{"formula": "CaBi2F8", "case": "(100) film, about 8 Å thick (on the ordered crystal's own axes), with Cl for the outermost F", "xc": "PBEsol", "calculated minimum direct band gap [eV]": 0.559}
{"formula": "Ba2PbPdO4", "sg": "I4/mmm, No. 139", "xc": "r²SCAN", "remark": "doubtful: two programs disagree under PBEsol", "enthalpy of mixing ΔH_mix from the I4/mmm end members Ba3PdO4 and Pb3PdO4 [meV/atom]": -85.60}
{"formula": "2H-SnS2", "sg": "P-3m1", "experiment": "band gap = 2.34 eV (indirect absorption edge at 5-300 K)", "xc": "LDA", "calculated largest energy gap near the Fermi level [eV]": 1.245, "calculated ε(lowest unoccupied) − ε(highest occupied) [eV]": 1.245}
{"formula": "La8CuSn2", "sg": "P-1, No. 2", "case": "point defect In_Sn, 1 of 6 replaced", "xc": "PBEsol", "N(E) within ~0.4 eV of EF [states/eV per atom]": 1.171}
{"formula": "YScIrZn", "case": "(110) film, about 10 Å thick", "xc": "WC", "E_vac − EF [eV]": 3.36}
{"formula": "W4MoSi10", "sg": "C2/m, No. 12", "xc": "r²SCAN+rVV10", "N(E) within ~0.4 eV of EF [states/eV per atom]": 0.096}
{"formula": "L21 MnIr2Ga", "case": "point defect Fe_Mn, 1 of 8 replaced", "xc": "PBEsol", "N(E) within ~0.4 eV of EF [states/eV per atom]": 0.566, "spin polarization around the Fermi energy [%]": 65.33, "net spin magnetisation per cell [Bohr magnetons]": 33.09, "maximum local spin moment [Bohr magnetons]": 3.446}
{"formula": "BaGeAs2", "sg": "I-42d, No. 122", "case": "(110) face, 13.2 Å thin film", "xc": "r²SCAN+D3(BJ)-ATM", "ionization potential [eV]": 3.97}
{"formula": "AgF3", "sg": "Pnma, No. 62", "case": "(100) face, 8.6 Å thin film", "xc": "WC", "calculated band gap Eg [eV]": 0.00}
{"formula": "Sc6RuCo", "sg": "I4/mmm, No. 139", "case": "neutral point defect v_Sc (4-fold site), 32-atom host supercell, chemical potentials taken from the elemental phases", "xc": "MACE-MPA-0 (machine-learned potential)", "energy of formation [eV]": 2.48}
{"formula": "YSc3In2N6", "sg": "P-3m1, No. 164", "case": "point defect Pb_In, 1 of 8 replaced", "xc": "LDA", "remark": "doubtful: it includes the strain energy of another functional's geometry", "ΔE_sub [eV]": 2.21}
{"formula": "Ca2Pd2Bi", "case": "(100) thin film, ~8 Å thick, indexed on the ordered crystal's axes", "xc": "r²SCAN", "remark": "doubtful", "N(E) within ~0.2 eV of EF [states/eV per atom]": 0.315}
{"formula": "Y2Ge3", "sg": "Immm, No. 71", "xc": "r²SCAN+SOC", "formation energy [eV per atom]": -0.82}
{"formula": "NaPdPS4", "sg": "Fmmm", "case": "neutral P-on-S antisite, 28-atom cell, from the pure elements", "xc": "MS2", "remark": "doubtful: it includes the strain energy of another functional's geometry", "energy of formation [eV]": 1.65}
{"formula": "Hf2TiV2Se10", "sg": "P-3m1", "case": "neutral Li interstitial, 45-atom cell", "xc": "TM", "N(E) within ~0.4 eV of EF [states/eV per atom]": 0.485, "spin polarization around the Fermi energy [%]": 55.80, "net spin magnetisation per cell [Bohr magnetons]": 6.708, "maximum local spin moment [Bohr magnetons]": 1.370}
{"formula": "Ga3B5N4As4", "sg": "Cm", "case": "neutral N vacancy (site 1 of 4), 32-atom cell, from the pure elements", "xc": "rev-vdW-DF2", "remark": "doubtful: it includes the strain energy of another functional's geometry", "energy of formation [eV]": 1.95}